free pair of neutral chlorine and tungsten atoms, lowest electronic state found, relative to the separate atoms / scalar-relativistic CCSD(T) (remark: not checked against measurements) / two-body interaction energy at 0.9 Å separation: 209.4 eV
IrSi (space group Pnma), (111) surface, outer planes as cut: Ir/Si/Ir/Si2 at depths of 0.0/0.8/1.1/1.2 Å, axes: 5.6 × 3.3 × 6.3 Å / rev-vdW-DF2 (remark: not checked against measurements) / vacuum work function: 5.04 eV [experimental value: IrSi (Pnma): work function 5.08 eV (photoemission in UHV)]
unimolecular decomposition of HfFCl3(g) to HfCl3(g) and F(g) / r2SCAN-D4//ωB97X-D3(BJ) (remark: not checked against measurements) / energy required to break the bond at T = 0 K: 6.86 eV
a shorted capacitor of wurtzite AlN (0001) between Pd(111) electrodes, 8 cation planes thick, fcc Pd strained to fit the film, abrupt single-domain model / PBEsol on r2SCAN+rVV10 geometries (remark: the same calculation in HSE06 missed its lab check) / conduction-band offset from the electrode Fermi level (P away from the interface): 3.09 eV / Schottky barrier for electrons ΦBn (P toward the contact): 2.73 eV / EF − EV at the interface that the polarisation points away from: 1.12 eV / EF − EV at the interface that the polarisation points towards: 1.48 eV